{"compound": "Ba3NiO4", "space_group": "R-3c", "system": "H substituting for O (next to 1 Ni), 1 in 16", "method": "r2SCAN+rVV10", "calculated largest energy gap near the Fermi level [eV]": 0.780, "calculated electronic gap between occupied and empty levels [eV]": 0.780}
{"compound": "CsCrSe2", "space_group": "R-3m", "system": "neutral selenium vacancy defect (VSe), 52-atom cell", "method": "DFT-r2SCAN", "calculated largest energy gap near the Fermi level [eV]": 0.471, "calculated electronic gap between occupied and empty levels [eV]": 0.000}
{"compound": "Be4CdZn3Te8", "space_group": "P3m1", "method": "DFT-HSE06", "calculated largest energy gap near the Fermi level [eV]": 2.119, "calculated electronic gap between occupied and empty levels [eV]": 2.119}
{"compound": "ScIn4Ga3N8", "space_group": "Cm", "system": "Zn substituting for In (site 2 of 4), 1 in 8", "method": "DFT-HSE06", "calculated largest energy gap near the Fermi level [eV]": 1.635, "calculated electronic gap between occupied and empty levels [eV]": 0.000}
{"compound": "clausthalite (lead(II) selenide)", "system": "substitutional molybdenum on the lead site (MoPb), 1 in 16", "method": "r2SCAN+rVV10", "remark": "doubtful: the moment doesn't fit the electron count, so bands are partly filled on this k-mesh", "calculated largest energy gap near the Fermi level [eV]": 0.261, "calculated electronic gap between occupied and empty levels [eV]": 0.000, "experiment": "undoped PbSe (halite, Fm-3m): band gap 0.27 eV"}
{"compound": "Mg2HgZn5S8", "space_group": "P3m1", "system": "neutral S vacancy (site 2 of 8), 64-atom cell", "method": "r2SCAN+D4", "calculated largest energy gap near the Fermi level [eV]": 1.267, "calculated electronic gap between occupied and empty levels [eV]": 1.267}
{"compound": "SnGe3Se8", "space_group": "C2", "system": "substitutional tellurium on the selenium site (TeSe) (site 4 of 4), 1 in 24", "method": "DFT-PBEsol", "calculated largest energy gap near the Fermi level [eV]": 1.096, "calculated electronic gap between occupied and empty levels [eV]": 1.096}
{"compound": "Ga7AlTe3Se5", "space_group": "P3m1", "system": "substitutional chlorine on the selenium site (ClSe) (site 2 of 5), 1 in 15", "method": "DD-r2SCANH", "remark": "doubtful", "calculated largest energy gap near the Fermi level [eV]": 0.714, "net spin magnetic moment per cell [Bohr magnetons]": 1}
{"compound": "Ba2HfS4", "space_group": "P21/m", "system": "substitutional arsenic on the sulfur site (AsS) (site 1 of 3), 1 in 16", "method": "HISS", "remark": "doubtful", "calculated largest energy gap near the Fermi level [eV]": 1.525}
{"compound": "hexagonal La2O3", "space_group": "P-3m1", "method": "DFT-HSE06", "calculated largest energy gap near the Fermi level [eV]": 5.321, "calculated electronic gap between occupied and empty levels [eV]": 5.321, "experiment": "band gap 5.34 eV (optical spectra)"}
{"compound": "zinc-blende beryllium sulphide", "system": "substitutional silicon on the sulfur site (SiS), 1 in 27", "method": "optB88-vdW", "calculated largest energy gap near the Fermi level [eV]": 1.408, "calculated electronic gap between occupied and empty levels [eV]": 0.000, "experiment": "undoped BeS (F-43m): band gap 5.5 eV"}
{"compound": "Cs2NiBrCl5", "space_group": "I4mm", "system": "substitutional selenium on the bromine site (SeBr), 1 in 4", "method": "DFT-HSE06", "calculated largest energy gap near the Fermi level [eV]": 0.723, "net spin magnetic moment per cell [Bohr magnetons]": 3, "largest atomic spin magnetic moment [Bohr magnetons]": 1.047}
{"compound": "InAl3N4", "space_group": "Pm", "system": "C substituting for N (site 4 of 4), 6.25% C", "method": "DFT (LDA)", "calculated largest energy gap near the Fermi level [eV]": 1.421, "calculated electronic gap between occupied and empty levels [eV]": 0.133}
{"compound": "Ga2GeO5", "space_group": "Pnnm", "system": "Cd substituting for Ga (6-fold site), 1 in 8", "method": "DFT-HSE06", "remark": "doubtful", "calculated largest energy gap near the Fermi level [eV]": 3.414, "net spin magnetic moment per cell [Bohr magnetons]": 0.000, "largest atomic spin magnetic moment [Bohr magnetons]": 0.000}
{"compound": "zircon-type yttrium orthovanadate", "system": "substitutional hafnium on the yttrium site (Hf_Y), 1 in 6", "method": "WC", "calculated largest energy gap near the Fermi level [eV]": 2.830, "calculated electronic gap between occupied and empty levels [eV]": 0.000, "experiment": "undoped YVO4 (zircon, I41/amd): band gap 3.8 eV (single crystal, optical absorption and reflectance)"}
{"compound": "Na2CaZn2O4", "space_group": "C2/m", "system": "neutral interstitial zinc (Zn_i), 27-atom cell", "method": "DFT-HSE06", "calculated largest energy gap near the Fermi level [eV]": 2.421, "calculated electronic gap between occupied and empty levels [eV]": 2.421}
{"compound": "Ag2B2SSe3", "space_group": "C2", "method": "DFT-HSE06", "calculated largest energy gap near the Fermi level [eV]": 2.595, "calculated electronic gap between occupied and empty levels [eV]": 2.595}
{"compound": "GeBi4Se7", "space_group": "P-3m1", "method": "PBE0-1/3", "calculated largest energy gap near the Fermi level [eV]": 1.928, "calculated electronic gap between occupied and empty levels [eV]": 1.928}
{"compound": "1T-titanium(IV) sulfide", "system": "substitutional cobalt on the titanium site (CoTi), 1 in 9", "method": "DFT-HSE06", "calculated largest energy gap near the Fermi level [eV]": 0.613, "calculated electronic gap between occupied and empty levels [eV]": 0.000, "experiment": "undoped TiS2 (C6, P-3m1): optical gap 0.7 eV (298 K, Ti1+xS2, x near 0)"}
{"compound": "CuInAl4O8", "space_group": "F-43m", "method": "HISS", "remark": "doubtful", "calculated largest energy gap near the Fermi level [eV]": 2.615}
{"compound": "monoclinic AlNbO4", "space_group": "C2/m", "system": "Sn substituting for Nb, 25% Sn", "method": "PBE0@PBE", "calculated largest energy gap near the Fermi level [eV]": 3.327, "calculated electronic gap between occupied and empty levels [eV]": 2.842, "net spin magnetic moment per cell [Bohr magnetons]": 1, "largest atomic spin magnetic moment [Bohr magnetons]": 0.415}
{"compound": "RaAgSF", "space_group": "P4/nmm", "method": "HISS", "calculated largest energy gap near the Fermi level [eV]": 2.726, "calculated electronic gap between occupied and empty levels [eV]": 2.726}
{"compound": "BaGaSnH", "space_group": "P3m1", "system": "substitutional arsenic on the tin site (AsSn), 1 in 9", "method": "DFT-HSE06", "calculated largest energy gap near the Fermi level [eV]": 0.300, "calculated electronic gap between occupied and empty levels [eV]": 0.000}
{"compound": "YScInN3", "space_group": "P2/m", "system": "neutral interstitial nitrogen (N_i), 24-atom cell", "method": "mBEEF", "calculated largest energy gap near the Fermi level [eV]": 0.838, "calculated electronic gap between occupied and empty levels [eV]": 0.000}